hcp copper; GGA-PBEsol (remark: without LO-TO splitting); highest optical phonon frequency at Γ 261 cm⁻¹
AgCo (R-3m), ↑↓↑↓ spin stacking of (11-20) planes; WC; magnetization M 0.00 Bohr magnetons per atom
As<sub>4</sub>Ga<sub>5</sub>Sb (R3m), (10-10) in-plane biaxial strain of -3%; MACE-MPA-0 (machine-learned potential); mean atomic volume 24.0 Å³ per atom
AlCGaO (P3m1), +3.6% [0001] uniaxial strain, lateral dimensions fixed; PBE+D3(BJ); N(E) within ~0.2 eV of E<sub>F</sub> 0.092 states/eV per atom
RuNi (P4/mmm); DFT-LDA; N(E) within ~0.2 eV of E<sub>F</sub> 1.332 states/eV per atom; avg. Fermi velocity v<sub>F</sub> 3.848 10⁵ m/s
NaSbTe2 (R-3m), on the lattice of AgSbTe2; r²SCAN; theoretical band gap E<sub>g</sub> 0.93 eV [experiment: unstrained NaSbTe2 (alloy, Fm-3m): band gap = 0.47 eV]
Ge<sub>11</sub>Si (P3m1), uniaxially strained by -1.5% along [11-20]; GGA-PBE; mean atomic volume 23.3 Å³ per atom
arsenic (As), nanosheet, -2% in-plane biaxial strain; GGA-PBEsol; mean in-plane 2D stress (positive = tensile) -1.916 N/m